Crystal, Symmetry, System, experiment, Theory, Volume [Å³ per atom]
V₆TeSe, P3, at p = 3 GPa, -, r2SCAN meta-GGA, 13.6
SrPbGe₂O₆, Fm3̄m, -, -, HSE06 hybrid DFT, 11.1
C₄H₄N₈O₂, P2₁/c, -, "volume 10.03 Å³/atom (153 K, diffraction)", r²SCAN+D4, 9.8
Fe₂Ni₃Cu, P4/mmm, +0.75% equibiaxial strain in (110), -, DFT (PBEsol), 10.8
Y₂PtZn, P4/mmm, -, -, r²SCAN+rVV10, 21.6
marcasite-type NiSe2, Pnnm, -, NiSe2 (Pa-3): volume 17.67 Å³/atom (diffraction), PET-OMat-S (machine-learned potential), 18.1
Mg₄La₂NdAg₄, Immm, -, -, MACE-MPA-0 (machine-learned potential), 25.0
TiV3C3, R3m, +3% biaxial strain in the (0001) plane, -, DFT (PBEsol), 10.3
Ba₃LaTa₄Ir₄, I4mm, -, -, r2SCAN meta-GGA, 26.3
Cr₂Pd₃Pt₃, Fmmm, alternating spin-up and spin-down (100) planes, -, DFT (PBEsol), 14.3
W2TiMoTe8, P3m1, -, -, rev-vdW-DF2, 26.0
BeCu2SiTeSe3, P1, P1 order with 67% unlike pairs, -, PET-OMat-S (machine-learned potential), 21.4